Calculated properties

Compound  Space group  System  Functional  Remark  Result  measured
hexagonal close-packed Ag  -  +2.4% biaxial strain in the (10-10) plane, other dimensions held  SCC-DFTB (tight binding)  -  DOS within ~0.2 eV of EF 0.361 states/eV per atom; average Fermi velocity 11.14 10⁵ m/s; total energy per atom referenced to zero strain 15.28 meV per atom; mean biaxial stress (tension positive) 4.934 GPa  -
NaNbS2  P6_3/mmc  +3% biaxial strain in the (10-10) plane  PET-OMAD-S (machine-learned potential)  -  min. optical phonon freq. at Γ (imag. as negative) 43.74 1/cm  -
GeO2  P4_12_12  -  LDA  -  atomic volume 13.8 Å3/atom  GeO2 (P42/mnm): volume = 9.26 Å³/atom (diffraction)
ZrTi6PtSi8  Pm  +1.5% uniaxial strain along [001]  PET-OMat-S (machine-learned potential)  -  atomic volume 15.4 Å3/atom  -
Cd3STe2  Cm  -  AM05  -  theoretical minimum vertical band gap 0.278 eV  -
AgNiF4  Cmmm  -  LDA  without LO-TO splitting  highest optical phonon frequency at Γ 578 1/cm  -
α-Ti  P6_3/mmc  -2.4% biaxial strain in the (0001) plane, other dimensions held  SevenNet-0 (machine-learned potential)  without LO-TO splitting  highest optical phonon frequency at Γ 119 1/cm  -
TiSSe  P6_3mc  -  r2SCAN+D3(BJ)  -  theoretical energy band gap 0.00 eV  -
SnGe5N8  Pm  -3.6% biaxial strain in the (001) plane  HSEsol  -  theoretical energy band gap 3.09 eV  -
SiGe  P6_3/mmc  -  optB88-vdW  doubtful: it includes the strain energy of another functional's geometry  enthalpy of formation 0.41 eV per atom  -
BaTi2SnS6  P4/mmm  -  PET-OMAD-S (machine-learned potential)  -  min. optical phonon freq. at Γ (imag. as negative) -131.3 1/cm  -
AgP2BiSe6  -  atomically thin sheet, +1.5% biaxial strain in its plane  HSE06@PBE  -  theoretical energy band gap 2.27 eV  -
Ti3VC2N2  R-3m  -  GFN1-xTB (tight binding)  -  Voigt–Reuss–Hill shear modulus 115.7 GPa; Young's modulus (Voigt–Reuss–Hill average) 300.0 GPa; elastic stiffness c11 419.4 GPa; elastic stiffness c12 197.0 GPa; elastic stiffness c13 151.0 GPa; elastic stiffness c33 381.1 GPa  -
Pb7GeO8  Cm  on the lattice of Sn7GeO8  rev-vdW-DF2  -  conduction-band effective mass 0.47 m0  -
Ni3Ag3Sn2  P4mm  -  r2SCAN  doubtful: it includes the strain energy of another functional's geometry  enthalpy of formation 0.03 eV per atom  -
Li2TaSbO6  R3  -  PBEsol  -  theoretical minimum vertical band gap 3.517 eV  -
Ge2BiSbTe5  R3m  at 6 GPa  PBE  -  theoretical energy band gap 0.00 eV  -
hexagonal La2O3  P-3m1  +1.5% biaxial strain in the (10-10) plane  PBE  doubtful  orientationally averaged effective hole mass (harmonic average) 1.508 m0  -
InGaSbAs  Pmm2  -  PET-MAD-S 1.6 (machine-learned potential)  -  atomic volume 28.6 Å3/atom  -
full-Heusler MnRh2Ge  -  -  PW91  -  DOS within ~0.2 eV of EF 0.527 states/eV per atom; average Fermi velocity 3.790 10⁵ m/s; spin polarisation of the electronic states near the Fermi level 11.07 %; maximum spin magnetic moment on a single atom 3.590 Bohr magnetons  -
CoRuGeSi  P4mm  -  PBE  -  theoretical energy band gap 0.00 eV  -
Al3P2As  Imm2  -0.75% uniaxial strain along [001]  PBEsol  -  total energy per atom referenced to zero strain 0.297 meV per atom; uniaxial stress (tension positive) -0.577 GPa  -
MnP-type NiSi  Pnma  +4.5% shear strain between [010] and [100]  r2SCAN  -  DOS within ~0.2 eV of EF 0.243 states/eV per atom  -
Ti5Se4  I4/m  +0.75% biaxial strain in the (001) plane  r2SCAN  -  cell parameter a 9.752 Å; length of lattice vector c 3.481 Å; mass density 5.569 g/cm³; avg. NN distance rNN 2.601 Å; distance from titanium to the closest atom in its first coordination shell 2.589 Å; maximum first-shell bond length around titanium 2.856 Å  -
Fe2AsSb  Amm2  +3% biaxial strain in the (001) plane  PBE  -  total magnetic moment per atom 0.59 μB per atom  -
CoNi3Si8  C2/m  -  LDA  -  theoretical energy band gap 0.00 eV  -
YInGa2N4  I-4  -  SCAN  -  conduction-band effective mass 0.21 m0  -
SnSiO4  Cmmm  -2% biaxial strain in the (001) plane  LDA  -  total energy per atom referenced to zero strain 11.46 meV per atom; mean biaxial stress (tension positive) -9.730 GPa  -
MgZnO2  P-3m1  +2.4% uniaxial strain along [11-20], other dimensions held  PET-MAD-S 1.6 (machine-learned potential)  -  total energy per atom referenced to zero strain 5.163 meV per atom; uniaxial stress (tension positive) 7.034 GPa  -
LaLuAl2O6  P-3m1  -  PBEsol  -  min. optical phonon freq. at Γ (imag. as negative) 85.24 1/cm  -
CaIn  Pm-3m  -1% uniaxial strain along [111]  LAK  -  DOS within ~0.2 eV of EF 0.427 states/eV per atom; average Fermi velocity 9.776 10⁵ m/s  -
MgSnSiO5  Amm2  +1.6% uniaxial strain along [001]  r2SCAN+SOC  -  conduction-band effective mass 0.38 m0  -